Simulation summary

Mg2InNbO6 (R3), on the lattice of Mg2LaNbO6 / r2SCAN meta-GGA (remark: without LO-TO splitting) / highest-frequency Γ mode without LO–TO splitting 712 cm-1
Cu2 Mg1 O6 W1 (R3, #146) / r2SCAN meta-GGA / atomic volume 10.6 Å3/atom
ordered Al$_2$Se$_{2.5}$S$_{0.5}$ (P1, #1) / PET-OMAD-S+D3(BJ) (machine-learned potential) / ΔH$_f$ -0.81 eV per atom
S5 Se5 Sn1 Ti4 (P3m1, #156) / DFT-LDA / density of states within about 0.4 eV of the Fermi energy 0.341 states/eV per atom
LaCoSi3 (Fmm2) / HSE06 hybrid DFT / atomic volume 16.5 Å3/atom
Bi1 La1 Mn1 O6 (P312, #149) / PBEsol+SOC (remark: not the ground state) / net magnetization 0.33 Bohr magnetons per atom
In3 Ti1 (I4/mmm, #139) / GGA-PBEsol / density of states within about 0.2 eV of the Fermi energy 0.516 states/eV per atom / average Fermi velocity 4.354 10⁵ m/s
Si5C (P3m1), -1.6% biaxial strain in the (0001) plane / HSE06 hybrid DFT / lowest Γ-point phonon frequency excluding acoustic modes (imaginary reported as negative) 106.8 cm-1
Au2 Ge2 Mg1 Sr1 (P$\bar{3}$m1, #164) / GGA-PBEsol / elastic stiffness constant C$_{33}$ 86.22 GPa / elastic stiffness constant C$_{44}$ 27.18 GPa / intraband plasma frequency ω$_p$ (isotropic average) 4.496 eV / basal-plane Drude plasma energy ħω_p 4.643 eV / unscreened plasma frequency along c 4.188 eV / orientation-averaged ρλ product 17.05 10⁻¹⁶ Ω m²
zinc-blende CdSe (F-43m), -3% biaxial strain in the (111) plane / SevenNet-0 (machine-learned potential) / E$_{strain}$ 12.31 meV atom⁻¹ / average in-plane normal stress (+ tensile, − compressive) -2.243 GPa
ordered Ge$_{0.625}$Si$_{0.375}$ (Amm2, #38) / HSE06 hybrid DFT / calculated minimum direct band gap 1.019 eV
Ag1 Au1 In1 Y1 (F$\bar{4}$3m, #216) / HSE06 hybrid DFT / lowest Γ-point phonon frequency excluding acoustic modes (imaginary reported as negative) 77.07 cm-1
Ge2 Pb3 S2 Se3 (R3m, #160) / HSE06 hybrid DFT / atomic volume 25.7 Å3/atom
HfPtSe3Te (P3m1) / vdW-DF2 / ΔH$_f$ -0.82 eV per atom
CaMg2P2 (P-3m1) / r2SCAN+rVV10 / atomic volume 21.4 Å3/atom
Bi1 Cl1 S2 Sr1 (C2/m, #12) / SCAN+rVV10 (remark: doubtful: it includes the strain energy of another functional's geometry) / ΔH$_f$ -1.49 eV per atom
Na2LiInBr2Cl4 (P1), -1.6% uniaxial strain along [100] / r2SCAN meta-GGA / total (electronic + ionic) dielectric constant 6.4
ordered GaSe$_{0.5}$S$_{0.5}$ (Cm, #8) / r2SCAN+D3(BJ) / calculated density 4.475 g/cm³ / average nearest-neighbor distance 2.383 Å / cell length a 10.02 Å / cell parameter along the b axis 3.694 Å / unit-cell edge length c 5.241 Å / cell angle beta (conventional cell) 106.7 °
Cd4 Mg2 S3 Se3 (P3m1, #156), under an applied pressure of 4.5 GPa / r2SCAN meta-GGA / cell length a 4.108 Å / unit-cell edge length c 20.05 Å / calculated density 4.711 g/cm³ / average nearest-neighbor distance 2.485 Å / shortest bond length from Mg to its first coordination sphere 2.397 Å / longest Mg–X distance (X = first-shell neighbor) 2.516 Å
MgZnO2 (Pmmn), +1% biaxial strain in the (100) plane / r2SCAN meta-GGA / E$_{strain}$ 2.062 meV atom⁻¹ / average in-plane normal stress (+ tensile, − compressive) 3.528 GPa
K1 N1 S3 (R3m, #160) / r2SCAN meta-GGA (remark: without LO-TO splitting) / highest-frequency Γ mode without LO–TO splitting 813 cm-1
vacancy-ordered double perovskite Cs2PbCl6 (Fm-3m) / DFT-LDA / atomic volume 28.3 Å3/atom [experiment: volume = 31.38 Å³/atom (diffraction)]
Nb1 Rh1 Si1 (F$\bar{4}$3m, #216), at the lattice parameters of NbRhGe / HSE06 hybrid DFT / calculated minimum direct band gap 1.572 eV
RbAuI2 (P63/mmc) / GGA-PBEsol / ε$_∞$ (isotropic average) 2.678 / static refractive index n(0) averaged over directions 1.636 / birefringence Δn (n$_e$ − n$_o$) 0.350
TiMoSi4C6 (Pmm2) / HSE06 hybrid DFT / atomic volume 11.1 Å3/atom
tilasite (CaMgAsO$_4$F), under an applied pressure of 4 GPa / GGA-PBEsol / lowest Γ-point phonon frequency excluding acoustic modes (imaginary reported as negative) 45.55 cm-1 / ε$_∞$ (isotropic average) 3.057 / static refractive index n(0) averaged over directions 1.748 [experiment: CaMgAsO4F (tilasite, C2/c) at ambient pressure: refractive index = 1.66 (single crystal, at 589 nm, single listed index)]
Ge1 Nb1 Ni1 (P4/nmm, #129) / vdW-DF-cx / density of states within about 0.2 eV of the Fermi energy 0.844 states/eV per atom
zinc cyanamide (R$\bar{3}$m, #166) / r2SCAN+rVV10 (remark: doubtful) / electron effective mass m* 0.68 m_0
Ag1 Ca1 Se4 Sr1 Y1 (P2/m, #10), under biaxial strain of -0.8% in the (001) plane / PBE0 / calculated band gap 2.46 eV
Ni2 Pt1 Si4 (R$\bar{3}$m, #166), under an applied pressure of 6 GPa / MACE-MPA-0 (machine-learned potential) / lowest Γ-point phonon frequency excluding acoustic modes (imaginary reported as negative) 83.95 cm-1
ScCuS2 (R3m) / GGA-PBEsol / lowest Γ-point phonon frequency excluding acoustic modes (imaginary reported as negative) 84.70 cm-1 / ε$_∞$ (isotropic average) 10.96 / average lattice thermal conductivity at 300 K 3.187 W/m-K / lattice thermal conductivity perpendicular to the c axis at 300 K 3.586 W/m-K / κ$_L$ along the c axis at 300 K 2.389 W/m-K / κ$_l$,avg (300 K, no isotope scattering) 3.196 W/m-K
Cd1 Cu1 Pt2 (P4mm, #99) / rev-vdW-DF2 / density of states within about 0.2 eV of the Fermi energy 0.520 states/eV per atom / average Fermi velocity 6.376 10⁵ m/s